First-principles data

Formula  Symmetry  System  Functional  Remark  Result  expt.
InBN2  P-4m2, No. 115  under biaxial strain of -0.5% in the (001) plane  PET-OMAD-S (machine-learned potential)  -  volume per atom 9.9 Å^3/atom  -
InGaAlP3  P3m1, No. 156  -  DFT-LDA  -  calculated smallest valence-to-conduction band gap at the same k-point 1.111 eV  -
B1 silicon carbide  -  -  TPSS  -  average DOS within approximately ±0.2 eV of the Fermi level 0.116 states/eV per atom  -
VNbCS  R3m  -  r2SCAN meta-GGA  -  θ_D^el 541.2 K  -
L10 AuCu  P4/mmm  at 9 GPa  DFT (PBEsol)  -  calculated bandgap energy 0.00 eV  -
diyttrium carbide  R-3m, No. 166  uniaxial strain ε = -3% along [0001]  DFT (PBEsol)  doubtful  (ρλ)_c 31.15 10⁻¹⁶ Ω m²  -
TaNbRu2Sb2  P-4m2, No. 115  -  HSE06 hybrid DFT  doubtful: it includes the strain energy of another functional's geometry  alloy formation enthalpy from the F-43m parent compounds TaRuSb and NbRuSb -1.410 meV atom⁻¹  -
cesium silver bismuth bromide  Fm-3m, No. 225  pressure: 6 GPa  DFT (PBE)  -  calculated bandgap energy 0.99 eV  Cs2AgBiBr6 (double perovskite, Fm-3m) at ambient pressure: band gap 1.9 eV
AuAgCd2  Fm-3m, No. 225  -  r2SCAN+rVV10  -  volume per atom 18.5 Å^3/atom  volume 18.35 Å³/atom (diffraction)
NbPd2  Immm  -  DFT-LDA  -  average DOS within approximately ±0.2 eV of the Fermi level 0.592 states/eV per atom; mean Fermi velocity ⟨v_F⟩ 5.779 10⁵ m/s  -
B2 YZn  Pm-3m, No. 221  -  SevenNet-0 (machine-learned potential)  -  incompressibility 61 GPa  bulk modulus 64.2 GPa (single crystal, from single-crystal elastic constants)
zinc-blende magnesium selenide  F-43m, No. 216  -  DFT (PBEsol)  -  density 3.279 g/cm³; mean nearest-neighbour (NN) spacing 2.571 Å; a-axis length 5.936 Å; minimum nearest-neighbour distance for Mg 2.571 Å  MgSe (rock salt, Fm-3m): density 4.2 g/cm³
SiGe  P-3m1  -  r2SCAN meta-GGA  -  volume per atom 21.3 Å^3/atom  -
CdZn2SSe2  I-4m2  -  optB88-vdW  -  calculated smallest valence-to-conduction band gap at the same k-point 1.092 eV  -
A15 Mo3Al  Pm-3n  -  BLYP  -  volume per atom 15.9 Å^3/atom  -
TiP-type zirconium monoarsenide  -  under biaxial strain of -1% in the (0001) plane  DFT (PBEsol)  -  average DOS within approximately ±0.2 eV of the Fermi level 0.290 states/eV per atom; strain energy per atom 2.199 meV atom⁻¹; mean in-plane normal stress in the tension-positive convention -1.854 GPa  -
Na5LiS3  Imm2, No. 44  -  PET-OMat-S (machine-learned potential)  -  volume per atom 22.4 Å^3/atom  -
B2NAs  P-4m2, No. 115  uniaxial strain ε = -3% along [110]  DFT (PBEsol)  -  strain energy per atom 8.840 meV atom⁻¹; stress along the uniaxial loading direction (positive for tension) -9.802 GPa  -
antifluorite lithium selenide  -  -  PET-MAD-S 1.6 (machine-learned potential)  -  volume per atom 17.9 Å^3/atom  volume 18.05 Å³/atom (diffraction)
cadmium metaphosphate  P-31m, No. 162  -  PET-OMat-S (machine-learned potential)  -  volume per atom 10.1 Å^3/atom  CdP2O6 (C2/c): volume 13.41 Å³/atom (296 K, diffraction)
zinc germanium nitride  R3m, No. 160  -  DFT (PBEsol)  -  incompressibility 164 GPa  -
ScInAl2N4  R3m, No. 160  -  PET-MAD-S 1.6 (machine-learned potential)  -  incompressibility 229 GPa  -
BaSn2Sb2  P-3m1, No. 164  -  PET-MAD-S 1.6 (machine-learned potential)  -  frequency of the lowest Γ-point optical mode (negative values denote imaginary frequencies) 46.26 1/cm  -
YC2  P6/mmm  -  DFT (PBEsol)  -  volume per atom 9.7 Å^3/atom  YC2 (I4/mmm): volume 13.95 Å³/atom (diffraction)